Computed values

PET-OMat-S (machine-learned potential) gives Ba2Mg4GaSn3 (space group P-4m2, #115) (uniaxial strain ∥ [001]: +1%) an energy relative to the unstrained cell of 0.399 meV/atom and a uniaxial stress, positive in tension of 0.455 GPa. r²SCAN+D3(BJ) predicts that rutile MgF2 (space group P42/mnm) (-3% biaxial strain in the (001) plane, other dimensions held) has an energy relative to the unstrained cell of 18.34 meV/atom and a mean in-plane stress, positive in tension of -8.985 GPa. GFN1-xTB (tight binding) gives germanium carbide (space group P6_3/mmc, #194) (under uniaxial strain of -3.6% in the [0001] direction, other dimensions fixed) (remark: doubtful: it relaxed to a cell whose proportions differ from the given one's by over 8%) an energy relative to the unstrained cell of 0.907 meV/atom and a uniaxial stress, positive in tension of -0.450 GPa. DFT-PBEsol gives chalcopyrite CuGaTe2 (space group I-42d) (+1% uniaxial strain along [110], other dimensions held) an energy relative to the unstrained cell of 0.810 meV/atom, a uniaxial stress, positive in tension of 0.962 GPa and a hole mass (harmonic mean over directions) of 0.097 m_e. In the lab, CuGaTe2 (I-42d) shows a hole mass of 0.65 m_e (powder, doped, 300 K, density-of-states mass from measured Seebeck and Hall data). DFT-r2SCAN predicts that ordered Sr0.5Ca0.5CuAs (space group P-3m1, #164) (uniaxial strain ∥ [0001]: +0.75%) has an energy relative to the unstrained cell of 0.284 meV/atom and a uniaxial stress, positive in tension of 0.594 GPa. GFN1-xTB (tight binding) predicts that Sn3Ge2Si7 (space group Cm, #8) (uniaxial strain ∥ [001]: -1.2%) has an energy relative to the unstrained cell of 0.406 meV/atom and a uniaxial stress, positive in tension of -0.651 GPa. SCAN+rVV10 predicts that rhombohedral barium bismuthate (space group R-3, #148) (uniaxial strain ∥ [0001]: -2%) has an energy relative to the unstrained cell of 2.893 meV/atom and a uniaxial stress, positive in tension of -2.717 GPa. DFT-r2SCAN gives copper(I) tetracyanoborate (space group P-43m, #215) (under biaxial strain of -1% in the (110) plane) an energy relative to the unstrained cell of 0.526 meV/atom and a mean in-plane stress, positive in tension of -0.423 GPa.